PBE0 predicts that orthorhombic caesium lead bromide (Pnma, no. 62) has an electronic contribution to the dielectric constant of 3.81.

HSE06+D3 gives chalcopyrite cadmium tin diphosphide (I$\bar{4}$2d, no. 122) an electronic contribution to the dielectric constant of 9.47. When it is measured, the electronic permittivity is 10 (chalcopyrite, 300 K, unpolarized, infrared).

PBE+D3 gives monoclinic dilithium carbonate an electronic contribution to the dielectric constant of 2.42.

r2SCANh gives wurtzite CdS (P63mc) an electronic contribution to the dielectric constant of 5.13. When CdS (P63mc) is measured, the electronic permittivity is 5.31 (wurtzite).

r2SCAN with spin-orbit coupling, by independent particles and with the shift to HSE06's gap gives sillenite Bi$_{12}$GeO$_{20}$ (r²SCAN-relaxed geometry) an electronic contribution to the dielectric constant of 5.63.

LDA predicts that NaCl-type lithium iodide has an electronic contribution to the dielectric constant of 4.48. In the lab, LiI (Fm-3m) shows an electronic permittivity of 3.8.

r²SCAN predicts that BaZnF$_4$ (barium zinc fluoride) (Cmc2$_1$, no. 36) has an electronic contribution to the dielectric constant of 2.41.

PBEsol gives KClO4 (Pnma) an electronic contribution to the dielectric constant of 2.26.

PBEsol gives Bi4O3(BO3)2 (P21/c) an electronic contribution to the dielectric constant of 5.58.

PBE0 gives chalcopyrite-type zinc germanium diphosphide an electronic contribution to the dielectric constant of 9.43. In experiments on ZnGeP2 (I-42d), the electronic permittivity is 10.07 (chalcopyrite).

PBEsol predicts that BaTm$_2$CuO$_5$ (Pnma, no. 62) has an electronic contribution to the dielectric constant of 7.07.

r2SCAN with independent particles and HSE06's gap predicts that normal spinel magnesium aluminium oxide (r²SCAN-relaxed geometry) has an electronic contribution to the dielectric constant of 2.78. Experiment gives it an electronic permittivity of 2.95 (square of refractive index, labelled sodium D line).

LDA gives LiGdF4 (I41/a) an electronic contribution to the dielectric constant of 2.52.

r2SCAN with independent particles and HSE06's gap gives fluorite CdF2 (Fm-3m) (on the r2SCAN structure) an electronic contribution to the dielectric constant of 2.52. Experiment gives CdF2 (Fm-3m) an electronic permittivity of 2.4 (fluorite).

PBE predicts that tetragonal zinc(II) fluoride has an electronic contribution to the dielectric constant of 2.57.

revPBE+D3 predicts that double perovskite barium yttrium tantalate (Fm$\bar{3}$m, no. 225) has an electronic contribution to the dielectric constant of 4.58.

r2SCAN+U+rVV10 with independent particles and HSE06's gap gives FeBr$_2$ (iron dibromide) (P$\bar{3}$m1, no. 164) (r2SCAN+U+rVV10 relaxed structure) an electronic contribution to the dielectric constant of 4.14.

r²SCAN predicts that dolomite CaMg(CO3)2 (R-3) has an electronic contribution to the dielectric constant of 2.64.

PBE0 predicts that Bi$_2$Mo$_3$O$_{12}$ (dibismuth trimolybdenum dodecaoxide) (P2$_1$/c, no. 14) has an electronic contribution to the dielectric constant of 4.39.

B3LYP predicts that spinel disodium molybdate has an electronic contribution to the dielectric constant of 2.70.

PBE+D3 predicts that scheelite-type BaMoO4 (I41/a) has an electronic contribution to the dielectric constant of 3.56.

HSE06+D3 predicts that tetragonal potassium azide has an electronic contribution to the dielectric constant of 2.48. Experimentally, KN3 (I4/mcm) has an electronic permittivity of 2.3.

r2SCAN with spin-orbit coupling gives InBr (Cmcm) (on the r2SCAN+rVV10 structure) (remark: by independent particles and with the shift to HSE06's gap) an electronic contribution to the dielectric constant of 7.42. In experiments on it, the electronic permittivity is 6.5.

HSE06 gives rutile magnesium difluoride (r²SCAN-relaxed geometry) (remark: on the structure from r²SCAN) an electronic contribution to the dielectric constant of 1.92. As measured, it has an electronic permittivity of 1.9 (rutile).

PBE+U predicts that spinel cadmium dichromium tetraoxide has an electronic contribution to the dielectric constant of 5.44. As measured, it has an electronic permittivity of 4.6 (cubic spinel, single crystal, infrared reflectivity fit).

HSEsol gives SrGeO$_3$ (strontium metagermanate) (Pm$\bar{3}$m, no. 221) an electronic contribution to the dielectric constant of 3.95.

HSE06 predicts that CoTa$_2$O$_6$ (cobalt(II) tantalate) (P4$_2$/mnm, no. 136) (r²SCAN-relaxed geometry) (remark: on the structure from r²SCAN) has an electronic contribution to the dielectric constant of 4.84.

PBE0 predicts that MgNb2O6 (Pbcn) has an electronic contribution to the dielectric constant of 4.24.

HSEsol gives rock-salt rubidium fluoride an electronic contribution to the dielectric constant of 2.03. In experiments on it, the electronic permittivity is 1.94 (low temperature).

PBE0 gives Ba$_2$TiGe$_2$O$_8$ (barium titanium germanate) (Cmm2, no. 35) an electronic contribution to the dielectric constant of 3.09.

B3LYP gives Ba5Nb4O15 (P-3m1) an electronic contribution to the dielectric constant of 4.31.

HSE06+D3 predicts that CaTa4O11 (P6322) has an electronic contribution to the dielectric constant of 4.37.